{"formula": "GeSi11", "sg": "P-4m2", "case": "+1.2% biaxial strain in the (001) plane", "xc": "DFT-LDA", "strain energy [meV per atom]": 3.062, "average in-plane normal stress (+ tensile, − compressive) [GPa]": 2.040}
{"formula": "rhombohedral Sn₂SeTe", "sg": "R3̄m", "case": "under uniaxial strain of +1.5% in the [11̄00] direction", "xc": "PET-OMat-S (machine-learned potential)", "strain energy [meV per atom]": 0.727, "uniaxial tensile stress (negative in compression) [GPa]": 0.520}
{"formula": "SnO2", "sg": "P42/nmc", "xc": "GW (G0W0@PBE)", "theoretical band-gap energy [eV]": 2.02, "experimental value": "SnO2 (phase not stated): band gap 3.6 eV (macroscopic bulk)"}
{"formula": "tetragonal KNa₃Ga₆ intermetallic", "sg": "I4mm", "case": "(001) biaxial strain, ε = -3%", "xc": "DFT-LDA", "lattice parameter a [angstrom]": 5.688, "lattice parameter c [angstrom]": 13.49, "ρ [g/cm^3]": 4.004, "avg. NN distance rNN [angstrom]": 2.684, "shortest bond length from Ga to its first coordination sphere [angstrom]": 2.297, "maximum distance from Ga to its first-shell neighbors [angstrom]": 3.176}
{"formula": "W4CoAg", "sg": "R-3m", "xc": "PET-OMat-S (machine-learned potential)", "single-crystal elastic constant C11 [GPa]": 340.1, "single-crystal elastic constant C12 [GPa]": 196.4, "single-crystal elastic constant C13 [GPa]": 122.7, "single-crystal elastic constant C33 [GPa]": 350.8, "single-crystal elastic constant C44 [GPa]": 10.39}
{"formula": "monoclinic zirconium oxide", "sg": "P2₁/c", "xc": "PBE0@PBE", "theoretical band-gap energy [eV]": 6.34, "experimental value": "band gap 5.5 eV"}
{"formula": "monoclinic Ru₂Rh intermetallic", "sg": "C2/c", "case": "under uniaxial strain of -1.2% in the [001] direction", "xc": "PET-OMat-S (machine-learned potential)", "strain energy [meV per atom]": 2.303, "uniaxial tensile stress (negative in compression) [GPa]": -4.544}
{"formula": "Sr2ZrTiO6", "sg": "Fm-3m", "case": "on the lattice of Ba2ZrTiO6", "xc": "hybrid DFT (HSE06)", "theoretical band-gap energy [eV]": 3.85}
{"formula": "monoclinic Co₂GeS₂Se", "sg": "P2₁", "case": "(010) biaxial strain, ε = -1.2%", "xc": "DFT (PBEsol)", "atomic volume [Å3/atom]": 13.8}
{"formula": "MgO", "sg": "Fm-3m", "case": "+2.4% biaxial strain in the (111) plane", "xc": "DFT-LDA", "lowest ω_opt(Γ) (< 0 if imaginary) [cm^-1]": 372.8, "average electronic part of the relative permittivity": 3.216, "static refractive index n(0) averaged over directions": 1.793, "birefringence n∥ − n⊥ relative to the optic axis": -0.014, "experimental value": "unstrained MgO (Fm-3m): electronic permittivity 3.01, refractive index 1.71 (infrared, 1-5 um)"}
{"formula": "spinel sodium molybdate", "case": "(001) biaxial strain, ε = +2%", "xc": "DFT (PBEsol)", "remark": "without LO-TO splitting", "highest Γ-point phonon frequency [cm^-1]": 888, "experimental value": "unstrained Na2MoO4 (cubic spinel, Fd-3m): highest zone-centre phonon 888 cm⁻¹ (powder, 300 K, Raman spectroscopy)"}
{"formula": "tetragonal SnCd₄SiO₈", "sg": "I4̄", "xc": "MACE-MPA-0 (machine-learned potential)", "atomic volume [Å3/atom]": 15.3}
{"formula": "monoclinic HfTiCN", "sg": "Cm", "case": "under uniaxial strain of -0.75% in the [010] direction", "xc": "DFT (PBEsol)", "lattice parameter a [angstrom]": 13.69, "cell parameter along the b axis [angstrom]": 3.092, "lattice parameter c [angstrom]": 6.237, "ρ [g/cm^3]": 9.784, "avg. NN distance rNN [angstrom]": 2.164, "shortest bond length from Ti to its first coordination sphere [angstrom]": 2.121}
{"formula": "orthorhombic AuHgSn₈ intermetallic", "sg": "C222", "case": "under uniaxial strain of +1.6% in the [100] direction", "xc": "PET-MAD-S 1.6 (machine-learned potential)", "atomic volume [Å3/atom]": 26.5}
{"formula": "monoclinic Nb₆As₅P", "sg": "C2", "xc": "PET-OMAD-S (machine-learned potential)", "remark": "without LO-TO splitting", "highest Γ-point phonon frequency [cm^-1]": 349}
{"formula": "orthorhombic Co₂W₂CS", "sg": "Pmn2₁", "case": "under uniaxial strain of +1% in the [010] direction", "xc": "DFT (PBE)", "maximum distance from Co to its first-shell neighbors [angstrom]": 2.086, "mean lateral strain ε_lat [%]": -0.804}
{"formula": "trigonal Fe₃Co₂Mn intermetallic", "sg": "P3̄m1", "case": "(0001) biaxial strain, ε = +1.5%", "xc": "revPBE", "net magnetic moment μ [μB/atom]": 2.17}
{"formula": "MoHfSe₂Te₂", "case": "isolated sheet", "xc": "DFT (PBEsol)", "D(E) averaged from about 0.2 eV below to about 0.2 eV above EF [states/eV per atom]": 0.623}
{"formula": "orthorhombic magnesium zinc telluride MgZnTe₂", "sg": "Pmc2₁", "xc": "HSE06@PBE", "theoretical band-gap energy [eV]": 2.31}
{"formula": "trigonal indium aluminum arsenide InAl₂As₃", "sg": "P3m1", "xc": "PBE0", "theoretical band-gap energy [eV]": 2.31}
{"formula": "cubic spinel cadmium chromite", "xc": "DFT (PBEsol)", "ρ [g/cm^3]": 5.887, "avg. NN distance rNN [angstrom]": 2.016, "lattice parameter a [angstrom]": 8.585, "average of the 4 shortest interatomic distances from the Cd site [angstrom]": 2.144, "experimental value": "density 5.79 g/cm³ (cubic, 290 K), a = 8.567 Å (spinel)"}
{"formula": "YGaAlN3", "sg": "Cm", "case": "+1.5% uniaxial strain along [001]", "xc": "DFT (PBE)", "atomic volume [Å3/atom]": 13.2}
{"formula": "monoclinic Ag₃Zn₃Sn₂ intermetallic", "sg": "Pm", "case": "(010) biaxial strain, ε = +0.5%", "xc": "DFT (r2SCAN)", "lattice parameter a [angstrom]": 5.708, "cell parameter along the b axis [angstrom]": 4.287, "lattice parameter c [angstrom]": 6.199, "ρ [g/cm^3]": 8.290, "avg. NN distance rNN [angstrom]": 2.739}
{"formula": "orthorhombic Mo₂Se₃Te", "sg": "Imm2", "xc": "DFT-LDA", "directionally averaged hole effective mass (harmonic mean) [mₑ]": 1.134}